{"formula": "H₄NF Ih", "xc": "HSE06@PBE", "calculated bandgap [eV]": 8.14}
{"formula": "cubic BaTiO3", "sg": "Pm-3m", "case": "+1.8% shear strain between [110] and [001]", "observed": "unstrained BaTiO3 (Pm-3m): band gap = 3.41 eV (thermal gap from high-temperature equilibrium conductivity (above 600 C), conductivity minimum vs PO2)", "xc": "DFT-PBE", "calculated bandgap [eV]": 1.68}
{"formula": "ordered InSe₀.₅S₀.₅", "sg": "Pm", "xc": "LDA (VWN)", "calculated bandgap [eV]": 0.29}
{"formula": "ordered Na₀.₅Li₀.₅TaO₃", "sg": "R3", "xc": "PBE0@PBE", "calculated bandgap [eV]": 5.86}
{"formula": "LaYAl₂O₆", "sg": "P3̄m1", "xc": "HSE06@PBE", "calculated bandgap [eV]": 5.04}
{"formula": "InTlSe₂", "sg": "I4/mcm", "case": "+1.5% biaxial strain in the (001) plane, other dimensions held", "observed": "unstrained InTlSe2 (I4/mcm): band gap = 1.18 eV (300 K, optical absorption edge)", "xc": "revPBE+D3(BJ)", "calculated bandgap [eV]": 0.00}
{"formula": "Hf4Al2CN", "sg": "P-3m1", "case": "-2.4% biaxial strain in the (0001) plane, other dimensions held", "xc": "DFT-PBE", "calculated bandgap [eV]": 0.00}
{"formula": "Ni3ZnO4", "sg": "Pm-3n", "xc": "DFT (LDA)", "calculated bandgap [eV]": 0.00}
{"formula": "Pb₂InPO₆", "sg": "Pmm2", "xc": "DFT-PBE", "calculated bandgap [eV]": 1.11}
{"formula": "NaInS₂", "sg": "R3̄m", "case": "+3% biaxial strain in the (0001) plane", "observed": "unstrained NaInS2 (R-3m): band gap = 2.3 eV", "xc": "GW (G0W0@PBE)", "calculated bandgap [eV]": 2.83}
{"formula": "ordered InSb₀.₇₅P₀.₂₅", "sg": "P4̄3m", "xc": "B3LYP+D3(BJ)-ATM", "calculated bandgap [eV]": 0.73}
{"formula": "zinc-blende cadmium selenide", "case": "+1.5% uniaxial strain along [001]", "observed": "unstrained CdSe (zincblende, F-43m): band gap = 1.67 eV", "xc": "B3LYP", "calculated bandgap [eV]": 1.52}